Calculated properties

Formula	Space group	System	Theory	Remark	Highest Γ-point phonon frequency [1/cm]	measured
cubic Pd2CoFe	Fm-3m	-	MACE-MPA-0 (machine-learned potential)	without LO-TO splitting	175	-
trigonal ordered Mg0.5Zn0.5O	P3m1	+1.5% biaxial strain in the (0001) plane	rigid-ion Morse (force field)	without LO-TO splitting	626	-
In2S3	R-3m	+1.5% biaxial strain in the (0001) plane, other dimensions held	PET-OMat-S+D3(BJ) (machine-learned potential)	without LO-TO splitting	278	unstrained In2S3 (beta, I41/amd): highest zone-centre phonon = 368 cm⁻¹ (300 K, Raman)
tetragonal Rb3BrI2	P4/mmm	-	PET-OMAD-S (machine-learned potential)	without LO-TO splitting	97	-